{"compound": "Rb2K2AgAuP2", "space_group": "C2", "system": "1:1 superlattice", "method": "PET-OMat-S (machine-learned potential)", "bulk modulus K [GPa]": 20}
{"compound": "LuHBr2", "space_group": "P63/mmc", "method": "vdW-DF-C09", "remark": "doubtful: it includes the strain energy of another functional's geometry", "ΔEf [eV/atom]": -1.93}
{"compound": "NbMo4", "space_group": "I4/m", "experimental value": "Nb0.2Mo0.8 (alloy, bcc, Im-3m): Debye temperature = 461 K (calorimetric)", "method": "SevenNet-0 (machine-learned potential)", "elastic stiffness c44 [GPa]": 26.63, "highest phonon frequency at q = 0 for the cell used in the calculation [1/cm]": 189.5, "Poisson's ratio νH in the Hill approximation": 0.433, "longitudinal acoustic velocity (polycrystalline average) [km s⁻¹]": 5.320, "polycrystalline shear wave velocity [km s⁻¹]": 1.827, "θD from elastic constants [K]": 243.6}
{"compound": "Ni6MnBi", "space_group": "R-3m", "system": "2:2 superlattice", "method": "HSE06", "calculated band gap [eV]": 0.00}
{"compound": "ordered RuPSe0.5S0.5", "space_group": "Pc", "system": "2:2 superlattice", "method": "HSE06", "average distance from Se to its 4 nearest neighbors [Å]": 2.371, "average distance from S to its 4 nearest neighbors [Å]": 2.310}
{"compound": "Sc2Rh4Ni2BC", "space_group": "P4/mmm", "system": "1:1 superlattice", "method": "vdW-DF", "calculated band gap [eV]": 0.00}
{"compound": "B19 WIr", "experimental value": "volume = 14.78 Å³/atom (diffraction)", "method": "SevenNet-0 (machine-learned potential)", "cell volume per atom [Å³/atom]": 15.2}
{"compound": "Sc4Ir2CoNi", "space_group": "R-3m", "system": "2:2 superlattice", "method": "GGA-PBEsol", "crystallographic density Dx [g cm⁻³]": 9.051, "mean nearest-neighbour (NN) spacing [Å]": 2.716, "lattice constant a [Å]": 4.456, "cell parameter along the c axis [Å]": 43.66, "average distance from Co to its 8 nearest neighbors [Å]": 2.722, "average distance from Ni to its 8 nearest neighbors [Å]": 2.735}
{"compound": "CrB-type VB", "method": "WC", "near-Fermi-level density of states (DOS, window half-width ≈ 0.4 eV) [states/eV per atom]": 0.326}
{"compound": "MoRuSi", "space_group": "P-6m2", "method": "LDA", "remark": "doubtful: it includes the strain energy of another functional's geometry", "ΔEf [eV/atom]": -0.37}
{"compound": "SrNiPdGaSi", "space_group": "P4/nmm", "system": "1 + 1 superlattice", "method": "MS-B86bl", "near-Fermi-level density of states (DOS, window half-width ≈ 0.4 eV) [states/eV per atom]": 0.548}
{"compound": "AgAuAl2", "space_group": "Pm", "system": "3:3 superlattice", "method": "LDA", "near-Fermi-level density of states (DOS, window half-width ≈ 0.4 eV) [states/eV per atom]": 0.226}